ordered ZnGeTe0.75Se0.25 (space group #156) | MACE-MPA-0 (machine-learned potential) | c44 21.23 GPa | largest normal-mode wavenumber at the simulation cell's Brillouin-zone center 155.9 1/cm | Voigt-Reuss-Hill Poisson ratio ν_VRH 0.293 | longitudinal wave speed cL in a polycrystal 3.052 km s⁻¹ | aggregate shear-wave velocity VS 1.651 km s⁻¹ | Debye temperature derived from elastic moduli 192.8 K
CeSeCl (space group #129) | GAM | electronic DOS in a window of about ±0.4 eV centered on the Fermi energy 2.274 states/eV per atom | spin polarisation in the vicinity of the Fermi level 99.34 % | largest atomic spin magnetic moment 1.073 Bohr magnetons
LaCoPdP2 (space group #129) | PBEsol+DMFT | long-time d-shell moment in the paramagnet (maximum over sites) 0.093 Bohr magnetons | largest instantaneous d-shell magnetic moment 1.375 Bohr magnetons | m*/m_band 1.135
Tl2SiSe3 (space group P-1), I substituting for Se (site 3 of 3), 5.56% I | HSE06 (remark: doubtful) | calculated widest DOS gap near the Fermi level EF 1.269 eV [observed: undoped Tl2SiSe3 (phase not stated): band gap 2.1 eV]
IrRh3 (space group Pmmm) | SevenNet-0 (machine-learned potential) | E_f 0.01 eV atom⁻¹
Sc3GaO (space group Cmcm), (110) surface, 9.5 Å film | HSE06 (remark: doubtful: it includes the strain energy of another functional's geometry) | surface energy 1.39 J/m^2
Y3CuAl5 (space group #189), (10-10) facet, 12.0 Å thin film | r2SCAN+D3(BJ)-ATM | E_vac − EF 3.37 eV
Ca2SnTe3 (space group #164), (11-20) facet, 8.9 Å thin film | HSE06 | surface energy 0.44 J/m^2
Pt5GaP (space group #123), Ag incorporated on the Ga sublattice, substituted fraction x = 1/4 | HSE06 | substitution energy 2.12 eV
YCu11Zn (space group P-1), neutral Cu vacancy (next to 10 Cu), 26-atom cell, from the pure elements | r²SCAN | E_form 1.15 eV
CsAgCl2 (space group #63) | r²SCAN | volume 30.0 Å^3/atom [observed: volume 29.84 Å³/atom (diffraction)]
Lu2ZrO5 (space group #63) | PBEsol | reciprocal of the direction-averaged inverse hole effective mass 1.593 m0 | Hill-averaged shear modulus GH 55.24 GPa | Hill-averaged Young's modulus 148.3 GPa | Voigt-Reuss-Hill Poisson ratio ν_VRH 0.342 | longitudinal wave speed cL in a polycrystal 5.604 km s⁻¹
CsRbCd2P2 (space group P-3m1), C substituting for P, 1 in 8 | PBEsol | substitution energy 4.47 eV
germanium disulfide (space group #122), W incorporated on the Ge sublattice, substituted fraction x = 1/10 | r²SCAN | a 5.656 angstrom | unit-cell parameter c 9.217 angstrom | average distance from the dopant site to its 4 nearest neighbors 2.234 angstrom | relative change in mean atomic volume 2.053 %
R-Nb2O5 (space group C2/m), P substituting for O (next to 3 Nb), 1 in 30 | r²SCAN | net magnetic moment of the simulation cell (spin only) 1 Bohr magnetons | largest atomic spin magnetic moment 0.521 Bohr magnetons
BaScAgS2Se (space group Cmcm), Cd substituting for Ag, 1 in 6 | r²SCAN (remark: doubtful) | substitution energy 0.43 eV
KHS (space group Pmc21), Se substituting for S (site 2 of 2), 1 in 8 | DD-RSH-CAM | calculated widest DOS gap near the Fermi level EF 6.183 eV | calculated E_gap (HOMO-LUMO) 6.183 eV
Ba4SbI5 (space group #12), (010) facet, 10.1 Å thin film | r²SCAN | surface energy 0.33 J/m^2
ordered Ta0.8Nb0.2W (space group #65) | r²SCAN | electronic DOS in a window of about ±0.4 eV centered on the Fermi energy 0.690 states/eV per atom
hcp silver (space group #194), (10-11) facet, 8.8 Å thin film | BLYP | electronic DOS in a window of about ±0.2 eV centered on the Fermi energy 0.278 states/eV per atom
In3GaNAs3 (space group #1), Pb incorporated on the Ga sublattice, substituted fraction x = 1/4 | r2SCAN+SOC | electronic DOS in a window of about ±0.4 eV centered on the Fermi energy 0.109 states/eV per atom
BaO2F (space group #160), neutral F interstitial, cell size N_atoms = 32 | HSE06 (remark: doubtful: the cells may be in different spin or electronic states, so their differences needn't come from the stated change) | electronic DOS in a window of about ±0.4 eV centered on the Fermi energy 0.316 states/eV per atom
ordered Ag2Cd0.5Hg0.5Br4 (space group #38) | GFN1-xTB (tight binding) | incompressibility 9 GPa
K2AlF6, (10-10) film, about 10 Å thick (on the ordered crystal's own axes), with Na for the outermost K | LDA | E_vac − EF 8.76 eV